* AuCa$_{6}$Zn$_{5}$ (Cmmm): PBEsol volume 23.4 Å³ per atom
* CdFrI$_{3}$ (C2/m): PBEsol volume 46.6 Å³ per atom
* C$_{2}$Si$_{3}$Ta$_{2}$Zr$_{4}$ (C2): MACE-MPA-0 (machine-learned potential) volume 16.9 Å³ per atom
* Al$_{6}$P$_{5}$Sb (C2): PBEsol volume 21.7 Å³ per atom
* AsAuBa$_{2}$ (Fm-3m): HSE06 volume 31.9 Å³ per atom
* MoTa$_{3}$ (P2$_{1}$/m): PBEsol volume 17.0 Å³ per atom
* I$_{3}$InSn (C2/m): r2SCAN volume 41.9 Å³ per atom
* FeMn$_{3}$Ni$_{4}$ (I4/mmm): PBEsol volume 11.6 Å³ per atom
* Al$_{5}$AsTe$_{4}$ (Immm): PET-OMAD-S (machine-learned potential) volume 22.8 Å³ per atom
* In$_{2}$SbSe (C2/m): PBEsol volume 25.8 Å³ per atom
* AgBiCl$_{6}$Cs (C2): r2SCAN volume 36.2 Å³ per atom
* Co$_{4}$Fe$_{5}$Si$_{3}$ (Imm2): PBEsol volume 10.6 Å³ per atom
* GeSeTe (P2$_{1}$/m): rVV10 volume 28.7 Å³ per atom
* SeSiY$_{2}$ (I4$_{1}$/amd): PBEsol volume 23.6 Å³ per atom
* La2Y3Bi4Sb (Imm2): MACE-MPA-0 (machine-learned potential) volume 33.6 Å³ per atom
* Fe$_{5}$Pd (P2/m): MACE-MPA-0 (machine-learned potential) volume 12.6 Å³ per atom
* O$_{6}$V$_{2}$Zn (C2): PBEsol volume 13.1 Å³ per atom; vs experiment: volume 11.07 Å³/atom (diffraction)
* MgZr3Sc3Sn (Pm): r2SCAN volume 22.8 Å³ per atom
* Na3Ba3Sb2Bi (P-62m): PBEsol volume 34.7 Å³ per atom
* Mo$_{2}$Ni$_{3}$Pt$_{6}$W (Cmmm): r2SCAN volume 14.1 Å³ per atom
* Fe$_{4}$Pt$_{5}$ (I4/mmm): PBEsol volume 13.7 Å³ per atom
* O$_{3}$SrTi (R-3): r2SCAN volume 13.2 Å³ per atom; vs experiment: O3SrTi (Pm-3m): volume 11.91 Å³/atom (diffraction)
* YCo4Sn6 (I-42m): MACE-MPA-0 (machine-learned potential) volume 19.0 Å³ per atom
* PPdSr (Amm2): PBEsol volume 21.4 Å³ per atom